First-principles data

1. NiTiAl₂ (P3m1): HSE12+SOC volume per atom 14.5 Å³ per atom
2. Cd₅SSe₃Te (R3m): HSE06 hybrid DFT volume per atom 29.4 Å³ per atom
3. Ta₁₀AgAu (C2/m): HSEsol volume per atom 17.4 Å³ per atom
4. AgCuZnSiSe4 (I-4): r2SCAN meta-GGA volume per atom 22.6 Å³ per atom
5. Mo₃Rh₅ (Amm2): HSE12 volume per atom 13.9 Å³ per atom
6. TlCl (Cmcm): rVV10 volume per atom 30.4 Å³ per atom; vs measured: TlCl (Pm-3m): volume 29.68 Å³/atom (diffraction)
7. MgTlInSnS₄ (I222): rev-vdW-DF2 volume per atom 24.9 Å³ per atom
8. HgS (P4₂/mnm): PET-OMat-S (machine-learned potential) volume per atom 28.4 Å³ per atom; vs measured: HgS (F-43m): volume 25.05 Å³/atom (diffraction)
9. BAl₄As₄Sb (I-4m2): DFT (PBEsol) volume per atom 22.0 Å³ per atom
10. BaS (R3m): r2SCAN meta-GGA volume per atom 32.9 Å³ per atom; vs measured: BaS (Fm-3m): volume 32.58 Å³/atom (diffraction)
11. Mg₂Sc₂MoWO₈ (C2/m), under an applied pressure of 5 GPa: HSE06 hybrid DFT (remark: not the ground state) volume per atom 11.3 Å³ per atom
12. Ga₃P₂Sb (Cm): HSE12 volume per atom 22.9 Å³ per atom
13. NiAl3 (P-1): r2SCAN meta-GGA volume per atom 13.8 Å³ per atom
14. SrCu4P2 (R-3m): TM volume per atom 15.2 Å³ per atom
15. orthorhombic Ga₂Se₃: DFT (PBEsol) volume per atom 24.4 Å³ per atom; vs measured: Ga2Se3 (Cc): volume 24.56 Å³/atom (diffraction)
16. Sn₃Pb₂Si₃ (Amm2): DFT-LDA volume per atom 29.3 Å³ per atom